Computed values

GGA-PBEsol predicts that a (001)-oriented surface of manganese monogermanide [P2_13] (film 9.4 angstroms in thickness) (remark: doubtful) has a density of states within about 0.2 eV of the Fermi level of 0.729 states/eV per atom.
GGA-PBEsol gives a Mn substitutional on Mg in MgNiH2 [P4/mmm] (+1% biaxial strain in the (001) plane (indexed on the ordered cell), 1 in 8) a lattice constant a of 3.285 Å, a lattice constant c of 3.064 Å, a mean distance from the doped site to its 8 nearest neighbours of 2.080 Å and a change in volume per atom of -1.915 %.
SevenNet-0 (machine-learned potential) predicts that a neutral O vacancy (next to 2 Hf and 1 Ir) in HfRu2IrO8 [Pmmm] (vs. pure elements, 24 atoms/cell) has a defect formation energy of 3.97 eV.
GGA-PBE gives a neutral Te vacancy (next to 3 Bi, 2 Sb and 1 Sc) in a sheet of Bi2ScSbSe2Te4 (20 atoms per supercell) a height between the outermost atoms of 7.249 Å, a mean outward shift of the defect site's first shell of neighbours of -0.095 Å and a largest shift of a host atom of 0.296 Å.
HSE predicts that a (100)-oriented surface of GeSc2Se2Te2 [Imm2] (film 8.3 angstroms in thickness) has an electron affinity of 3.68 eV.
MACE-MPA-0+D3(BJ) (machine-learned potential) predicts that an Al substitutional on Ga (site 3 of 3) in InGa3As2Sb2 [P3m1] (biaxial ε∥ = +1.6% on (0001), doping level 1/12) has a substitution energy of -0.11 eV.
LAK gives a Cl substitutional on S in Na4CaCS [P-6m2] (site fraction 1/4) (remark: doubtful: it includes the strain energy of another functional's geometry) a substitution energy of -0.19 eV.
r²SCAN gives the (001) surface of CoNiAl2 [P21] (9.1 Å film) a theoretical band gap of 0.00 eV.
r²SCAN predicts that a Zn substitutional on Al in SrAl2Si2 [P-3m1] (site fraction 1/12) has a lattice constant a of 4.179 Å, a lattice constant c of 7.461 Å, a mean distance from the doped site to its 4 nearest neighbours of 2.547 Å and a change in volume per atom of -0.156 %.
DFT-LDA predicts that a slab cut parallel to the (0001) plane of Pt2Ni (~13 Å thick ({111} of the parent cubic lattice)) has a net moment of 0.49 μB per atom.
GGA-PBE predicts that Mg3SSe2 [P3m1] has a lattice constant a of 4.164 Å, a lattice constant c of 10.22 Å, a density of 2.846 g/cm³, a mean distance to the nearest neighbour of 2.526 Å and a shortest distance between two atoms of 2.465 Å.
GGA-PBE gives KMo2AgC2 [P-6m2] a lattice constant a of 3.160 Å and a lattice constant c of 10.99 Å.
GGA-PBE predicts that Na3LiBrCl3 [R3m] has a shear modulus (Hill average) of 3.99 GPa, a Young's modulus (Hill average) of 11.13 GPa, a highest zone-centre vibration of the computed cell of 288.5 cm⁻¹, an energy of mixing from Na3LiBr4 and Na3LiCl4 in the P-43m structure of 2.421 meV/atom, a Poisson's ratio (Hill average) of 0.394 and a longitudinal speed of sound in a polycrystal of 3.496 km/s.
GGA-PBEsol gives a neutral Zn vacancy in ordered Mg0.5Zn0.5O [R-3m] (biaxially strained by -1.6% in the (0001) plane ({111} in cubic notation), cell of 28 atoms) (remark: doubtful: the moment doesn't fit the electron count, so bands are partly filled on this k-mesh) a net spin moment of the cell of 1.276 μB and a largest spin moment on one atom of 0.082 μB.
HSE06@PBE gives Hf2ZrS4Se2 [C2/m] a theoretical band gap of 1.42 eV.
DFT-LDA predicts that the (11-20) surface of In2PAs [R3m] (8.5 Å film) (remark: doubtful: it includes the strain energy of another functional's geometry) has a surface energy of 0.71 J/m².
HSE06@PBE gives ordered Ge0.5Si2.5N4 [Pm] a theoretical widest gap near the Fermi level of 5.613 eV and a theoretical gap between filled and empty levels of 5.613 eV.
SevenNet-l3i5 (machine-learned potential) predicts that Cu2GaBi [P-6m2] (remark: without LO-TO splitting) has a top optical phonon of 217 cm⁻¹.
PBE+D3 gives Ge6SnC [Cm] (remark: doubtful: it includes the strain energy of another functional's geometry) an energy of formation of 0.32 eV per atom.
HSE06@PBE predicts that a N substitutional on O (site 1 of 3) in ordered Ge0.25Si0.75O2 [Cmmm] (site fraction 1/16) has a theoretical widest gap near the Fermi level of 3.048 eV, a theoretical gap between filled and empty levels of 2.601 eV, a net spin moment of the cell of 1 μB and a largest spin moment on one atom of 0.287 μB.
SevenNet-l3i5 (machine-learned potential) gives a (110)-oriented surface of VNbO4 [I4_1md] (film 7.0 angstroms in thickness) a surface energy of 0.90 J/m².
r2SCANh predicts that a neutral H interstitial in Li5SbO5 [C2/m] (44-atom cell) has a theoretical widest gap near the Fermi level of 3.503 eV and a theoretical gap between filled and empty levels of 0.000 eV.
DFT-LDA predicts that a 2D form of rhombohedral dibismuth triselenide (number of layers: 2) has an electron affinity of 5.44 eV.
PW91 predicts that rhombohedral graphite (carbon) ((0001) biaxial strain, ε∥ = -0.75%) has a theoretical gap between filled and empty levels of 0.070 eV.
GGA-PBE predicts that NiCuAl [P3m1] has a lattice constant a of 2.687 Å and a lattice constant c of 6.035 Å.
AM05 gives a slab cut parallel to the (010) plane of zirconium(IV) oxide (around 10 angstroms thick, outermost oxygen swapped out for selenium) an ionization potential of 6.37 eV.
MACE-MPA-0 (machine-learned potential) predicts that a 2D form of ordered Mo0.5W0.5Te2 has an energy of mixing from MoTe2 and WTe2 as such sheets of 4.168 meV/atom.
GGA-PBEsol gives Al4N3P [P3m1] a lattice constant a of 3.265 Å and a lattice constant c of 10.81 Å.
GGA-PBEsol gives a (0001)-oriented surface of t-tellurium (film 18.0 angstroms in thickness) a surface energy of 0.40 J/m².
GGA-PBEsol predicts that a slab cut parallel to the (11-20) plane of WTiC2 (≈8-Å-thick layer, film plane {110} in the underlying cubic frame, outermost Ti exchanged for Nb) has a work function of 4.38 eV.
DFT-LDA gives chalcopyrite silver gallium ditelluride a bulk modulus of 58 GPa. When it is measured, the bulk modulus is 41.21 GPa (powder).
r2SCAN+D3(BJ) predicts that a 2D form of In4Te2SeS [Cm] (1L nanosheet) has a mean distance to the nearest neighbour of 2.699 Å, a height between the outermost atoms of 5.474 Å, a lattice constant a of 4.130 Å and a lattice constant b of 7.149 Å.